First-principles data

crystal & space group & system & method & remark & result & measured \\
\hline
Ta2Si & P-3m1 & -3% biaxial strain in the (10-10) plane & DFT-r2SCAN & - & density of electronic states g(E) within roughly 0.2 eV on either side of the Fermi level 0.362 states/eV per atom; average Fermi velocity 5.396 10⁵ m/s; ΔE vs. the undeformed cell 16.34 meV/atom; average in-plane stress (tensile positive) -5.502 GPa & - \\
Ag5Al & P4/mmm & - & MS-B86bl & - & density of electronic states g(E) within roughly 0.2 eV on either side of the Fermi level 0.285 states/eV per atom & - \\
SnTaSe$_{2}$ & P-6m2 & [1-100] axis strained uniaxially by -1.5% & DFT-r2SCAN & - & average Poisson strain 0.320 % & - \\
AlCuAuZr & F-43m & - & SOGGA11 & - & lowest zone-center optical phonon frequency (negative if imaginary) 91.56 1/cm & - \\
V$_{2}$ZnO$_{4}$ & Fd-3m & - & PET-OMat-S (machine-learned potential) & not the ground state & mean atomic volume 11.2 Å^3/atom & volume 10.62 Å³/atom (diffraction) \\
Zn$_{4}$Hg$_{3}$Se$_{7}$ & R3 & - & r2SCAN+rVV10 & - & mean atomic volume 25.0 Å^3/atom & - \\
LiPdSr$_{2}$N & P4/mmm & - & DFT-PBEsol & - & bulk elastic modulus 51 GPa & - \\
TiHf$_{2}$S$_{4}$Se$_{2}$ & Cm & - & SevenNet-0+D3(BJ) (machine-learned potential) & - & bulk elastic modulus 44 GPa & - \\
ZnSiN2 & R3m & - & QSGW & - & calculated minimum direct band gap 2.981 eV & - \\
HgCd$_{4}$S$_{3}$Te$_{2}$ & R3m & - & HISS+SOC & - & calculated minimum direct band gap 0.325 eV & - \\
V$_{2}$ZrHf$_{3}$N$_{6}$ & P-6m2 & - & DFT-PBEsol & - & formation energy from the elements -1.51 eV/atom & - \\
TiMoRh3Co3 & P-4m2 & - & DFT-PBEsol & - & elastic tensor component C$_{33}$ 409.7 GPa; elastic tensor component C$_{44}$ 180.1 GPa; ν (Hill average) 0.266; isotropic aggregate V$_{P}$ 6.684 km s⁻¹; transverse sound velocity v$_{t}$ of the polycrystalline aggregate 3.772 km s⁻¹; Debye characteristic temperature from elastic data 538.5 K & - \\
ZnMgGeO$_{4}$ & Cmc2$_{1}$ & - & MACE-MPA-0+D3(BJ) (machine-learned potential) & doubtful: the cell and its end members may not have kept one structure & ΔH$_{mix}$ relative to Mg$_{2}$GeO$_{4}$ (Cmc21) and Zn$_{2}$GeO$_{4}$ (Cmc21) -2.190 meV/atom & - \\
boron suboxide & R-3m & under 4 GPa pressure & DFT-r2SCAN & - & calculated energy gap 2.15 eV & - \\
Ta3NbRh4 & I4/mmm & - & DFT-r2SCAN & - & density of electronic states g(E) within roughly 0.2 eV on either side of the Fermi level 0.749 states/eV per atom & - \\
Al$_{4}$CoRu$_{2}$ & R-3m & +2% uniaxial deformation along [11-20], cell otherwise fixed & BLYP & - & density of electronic states g(E) within roughly 0.2 eV on either side of the Fermi level 0.513 states/eV per atom & - \\
NbHf$_{2}$C$_{3}$ & C2/m & - & DFT-r2SCAN & - & density of electronic states g(E) within roughly 0.4 eV on either side of the Fermi level 0.237 states/eV per atom & - \\
AlYLaZn & F-43m & - & DFT-HSE06 & without LO-TO splitting & highest Γ-point phonon frequency 219 1/cm & - \\
AuLaO & P4/nmm & - & B3LYP & - & calculated minimum direct band gap 1.549 eV & - \\
zinc oxide & P4$_{2}$/mmc & - & DFT-PBEsol & - & crystallographic density D$_{x}$ 5.672 g/cm3; ⟨d$_{NN}$⟩ 2.004 Å; lattice parameter along the a axis 2.982 Å; lattice parameter c 5.357 Å; average Zn-site bond length (4 nearest neighbors) 2.004 Å & ZnO (zincite, P63mc): density 5.66 g/cm³ (293 K) \\
KBrCl$_{2}$ & P6$_{3}$/mmc & at the lattice parameters of RbBrCl$_{2}$ & HISS & - & calculated energy gap 4.39 eV & - \\
Ga5P2As3 & C2 & - & DFT-r2SCAN & - & conduction-band effective mass 0.08 m₀ & - \\
CuAu-I ordered GaInAs$_{2}$ & - & [001] axis strained uniaxially by +3% & PET-OMat-S+D3(BJ) (machine-learned potential) & - & ΔE vs. the undeformed cell 4.142 meV/atom; uniaxial stress (+ tensile, − compressive) 1.771 GPa & - \\
SrZn2F6 & P-31m & - & DFT-HSE06 & - & calculated energy gap 7.09 eV & - \\
Ca4SrO5 & I4/m & - & AM05 & - & calculated energy gap 3.47 eV & - \\
Hf3N4 & Fd-3m & - & r2SCAN+D3(BJ) & - & mean atomic volume 13.1 Å^3/atom & Hf3N4 (I-43d): volume 10.75 Å³/atom (diffraction) \\
AgYCaTe$_{3}$ & Cmcm & - & DFT-r2SCAN & - & hole effective mass (harmonic mean over directions) 0.412 m₀ & - \\
HfNi5 & Cmmm & on the lattice of HfPd5 & DFT-HSE06 & - & calculated energy gap 0.00 eV & - \\
AuScBaTe$_{3}$ & P2$_{1}$/m & - & DFT-PBEsol & - & G$_{VRH}$ 15.45 GPa; modulus of elasticity (Hill average) 40.64 GPa; ν (Hill average) 0.315; isotropic aggregate V$_{P}$ 2.834 km s⁻¹; transverse sound velocity v$_{t}$ of the polycrystalline aggregate 1.472 km s⁻¹; Debye characteristic temperature from elastic data 158.6 K & - \\
Ga$_{4}$NAs$_{2}$P & R3m & - & DFT-r2SCAN & - & density of electronic states g(E) within roughly 0.2 eV on either side of the Fermi level 0.059 states/eV per atom & - \\
ZnPt$_{2}$Ru & P4/mmm & - & DFT-r2SCAN & - & crystallographic density D$_{x}$ 16.05 g/cm3; ⟨d$_{NN}$⟩ 2.696 Å; lattice parameter along the a axis 3.813 Å; lattice parameter c 3.962 Å; average Ru-site bond length (12 nearest neighbors) 2.731 Å & - \\
Sn$_{2}$Zn$_{2}$P$_{3}$Sb & C2 & - & SevenNet-0 (machine-learned potential) & - & formation energy from the elements -0.16 eV/atom & - \\